Computed values

Q: What does rev-vdW-DF2 give for orthorhombic InSbTe [Pnma]?
A: The theoretical band gap is 0.48 eV.

Task: estimate the r2SCAN+rVV10 result for the (0001) face of trigonal lithium uranium phosphide Li₂UP₂ [P-3m1].
Answer: surface energy 0.51 J/m2

Q: What does r2SCAN+rVV10 give for the (210) surface of CsBaAsSe4 [Pnma]?
A: The surface energy is 0.26 J/m2.

Q: What does r2SCAN+rVV10 give for cubic bismuth rhodium telluride BiRhTe [P2₁3] (temperature: 300)?
A: The lattice thermal conductivity in its best direction at 300 K by the Boltzmann equation in r2SCAN is 10.98 W/(m K), the mean lattice thermal conductivity with one isotope of each element at 300 K by the Boltzmann equation in r2SCAN is 11.13 W/(m K), the share of the heat-carrying phonons' scattering that is by four-phonon collisions at 300 K by the Boltzmann equation in r2SCAN is 3.4 %, the free path beyond which half of the heat is carried at 300 K by the Boltzmann equation in r2SCAN is 135.8 nm, the lattice thermal conductivity along a at 300 K by the Boltzmann equation in r2SCAN is 10.98 W/(m K) and the lattice thermal conductivity along b at 300 K by the Boltzmann equation in r2SCAN is 10.98 W/(m K).

Task: estimate the r2SCAN result for MgZnO2 [Pna21].
Answer: shear modulus 46 GPa and Young's modulus 124 GPa

Q: What does r2SCAN give for MnFeAl4N6 [R3m]?
A: The volume is 10.6 Å³/atom.

Task: estimate the r2SCAN+rVV10 result for tetragonal CuCdAuSiTe₄ [I-4] (temperature: 300).
Answer: lattice thermal conductivity in its best direction at 300 K by the Boltzmann equation in r2SCAN 0.76 W/(m K), mean lattice thermal conductivity with one isotope of each element at 300 K by the Boltzmann equation in r2SCAN 0.73 W/(m K), share of the heat-carrying phonons' scattering that is by four-phonon collisions at 300 K by the Boltzmann equation in r2SCAN 27.8 %, free path beyond which half of the heat is carried at 300 K by the Boltzmann equation in r2SCAN 20.3 nm, lattice thermal conductivity along a at 300 K by the Boltzmann equation in r2SCAN 0.76 W/(m K) and lattice thermal conductivity along b at 300 K by the Boltzmann equation in r2SCAN 0.76 W/(m K)

Task: estimate the r2SCAN+rVV10 result for LiTe3 [C2] (no spin).
Answer: volume 31.6 Å³/atom
As measured, LiTe3 (P-3c1) has a volume of 29.25 Å³/atom (diffraction).

Task: estimate the perturbation theory (r2SCAN) result for HgZnTe2 [I-42d] (temperature: 900, bands: hse06, carriers: holes, doping: 19).
Answer: electronic permittivity, as AMSET was given it 10.5

Task: estimate the r2SCAN with the gap of HSE06, with independent particles result for chalcopyrite lithium indium telluride.
Answer: film's extinction coefficient k at 248 nm 1.44 and film's refractive index n at 248 nm 2.61

Task: estimate the r2SCAN result for Y5Ir2Bi [I4/mcm].
Answer: net magnetic moment 0.00 μB/atom

Q: What does HSE06 give for orthorhombic potassium indium sulfide K₅InS₄ [Pbca]?
A: The theoretical band gap is 3.30 eV.

Q: What does r2SCAN give for the (210) surface of TaAs4O8F [P4mm]?
A: The surface energy is 0.42 J/m2.

Q: What does r2SCAN+U give for FeF3 [Fd-3m]?
A: The formation energy is -2.61 eV/atom.
In the lab, FeF3 (D0_12, R-3c) shows a formation enthalpy of -1041.8 kJ/mol (298 K).

Task: estimate the HSE06 result for monoclinic RuPS [P2₁/c].
Answer: theoretical least direct gap 2.35 eV and theoretical band gap with spin-orbit coupling 2.13 eV

Task: estimate the r2SCAN result for the (201) face of tetragonal nickel aluminum silicide NiAlSi [P4/nmm] (no spin).
Answer: surface energy 1.67 J/m2

Q: What does r2SCAN give for tetragonal Fe-Pd compound Fe₃Pd₂ [P4/mmm]?
A: The net magnetic moment is 1.96 μB/atom.

Q: What does Boltzmann equation in PET-MAD, on a structure that the potential relaxed and DFT didn't give for tetragonal aluminum tantalate (AlTaO₄) [I4₁md] (temperature: 300)?
A: The mean lattice thermal conductivity at 300 K by the Boltzmann equation in a learned potential is 10.49 W/(m K), the lattice thermal conductivity in its best direction at 300 K by the Boltzmann equation in a learned potential is 13.34 W/(m K), the lattice thermal conductivity in its worst direction at 300 K by the Boltzmann equation in a learned potential is 9.06 W/(m K), the ratio of the best direction's lattice thermal conductivity to the worst's at 300 K by the Boltzmann equation in a learned potential is 1.47, the mean lattice thermal conductivity with one isotope of each element at 300 K by the Boltzmann equation in a learned potential is 10.49 W/(m K) and the mean width of the phonons, as a share of their frequency, at 300 K by the Boltzmann equation in a learned potential is 1.87 %.
When AlTaO4 (C2/m) is measured, the thermal conductivity is 3.9 W/(m K) (polycrystal, 94.5% dense, 298 K, laser flash with DSC heat capacity).

Q: What does r2SCAN give for TlGdTi2O6 [Cmc21]?
A: The bulk modulus is 58 GPa.

Task: estimate the r2SCAN result for hexagonal Th-Tc compound ThTc₂ [P6₃/mmc] (no spin).
Answer: shear modulus 10.8 GPa and Young's modulus 31.7 GPa

Task: estimate the r2SCAN with independent particles and r2SCANh's gap, at 1550 nm result for ScNb3O6 [P6322] (gap: own, wavelength: 1550, thickness: 500).
Answer: refractive index at 1550 nm, if that lies below the direct gap 2.97 and birefringence at 1550 nm, if that lies below the direct gap 0.899

Task: estimate the anisotropic Eliashberg theory in PBEsol result for Ti4SiC3 [P63/mmc].
Answer: superconducting temperature by anisotropic Eliashberg theory 0.6 K

Q: What does r2SCANh give for monoclinic lithium magnesium indium antimonide LiMg₂InSb₄ [Pc]?
A: The theoretical least direct gap is 1.06 eV, the density is 4.78 g/cm³ and the energy above competing phases is 105 meV/atom.

Task: estimate the r2SCAN result for rhombohedral yttrium niobium nitride YNbN₂ [R3m].
Answer: lattice thermal conductivity along a at 300 K by the Boltzmann equation in r2SCAN 60.14 W/(m K), lattice thermal conductivity along b at 300 K by the Boltzmann equation in r2SCAN 60.14 W/(m K), lattice thermal conductivity along c at 300 K by the Boltzmann equation in r2SCAN 40.59 W/(m K), free path beyond which half of the heat is carried at 300 K by the Boltzmann equation in r2SCAN 80.5 nm, mean lattice thermal conductivity with one isotope of each element at 300 K by the Boltzmann equation in r2SCAN 53.64 W/(m K) and share of the heat-carrying phonons' scattering that is by four-phonon collisions at 300 K by the Boltzmann equation in r2SCAN 3.0 %

Q: What does G0W0@r2SCAN give for Chevrel-phase Mo₃S₄?
A: The narrowing of the bands at the Fermi level by G0W0 from r2SCAN is -2 %, the occupied bandwidth by G0W0 from r2SCAN is 6.53 eV and the quasiparticle weight Z at the Fermi level by G0W0 from r2SCAN is 0.67.

Task: estimate the PBEsol result for Heusler ScPd₂Sn [Fm-3m].
Answer: density 9.14 g/cm³, energy above competing phases -48 meV/atom and states at Fermi level 0.45 per eV per atom

Q: What does r2SCAN give for the (131) face of orthorhombic rhenium ruthenium osmium boride ReRuOsB₆ [Amm2]?
A: The surface energy is 3.04 J/m2.

Q: What does r2SCANh give for Ba2Pb2Ti3GeO12 [R3m]?
A: The theoretical band gap is 3.42 eV.

Task: estimate the TASK result for tetragonal copper tungsten selenide (Cu₂WSe₄) [I-42m].
Answer: theoretical excess of the least direct gap over the band gap in TASK 0.18 eV

Q: What does r2SCAN+rVV10 give for HgCdS2 [P-4m2]?
A: The density is 6.19 g/cm³, the energy above competing phases is 26 meV/atom and the cohesive energy is 2.54 eV/atom.

Q: What does r2SCAN give for the (20-21) face of hexagonal Zr-Rh-Ir-In compound Zr₃RhIr₂In₃ [P-62m]?
A: The surface energy is 1.65 J/m2.

Task: estimate the Boltzmann equation in r2SCAN+rVV10 result for rhombohedral SnGeTeSe [R3m] (temperature: 300).
Answer: mean lattice thermal conductivity at 300 K by the Boltzmann equation in r2SCAN 2.01 W/(m K), lattice thermal conductivity in its worst direction at 300 K by the Boltzmann equation in r2SCAN 1.28 W/(m K), ratio of the best direction's lattice thermal conductivity to the worst's at 300 K by the Boltzmann equation in r2SCAN 1.85, mean width of the phonons, as a share of their frequency, at 300 K by the Boltzmann equation in r2SCAN 2.52 % and share of the lattice thermal conductivity that is tunnelling between modes at 300 K by the Boltzmann equation in r2SCAN 6.53 %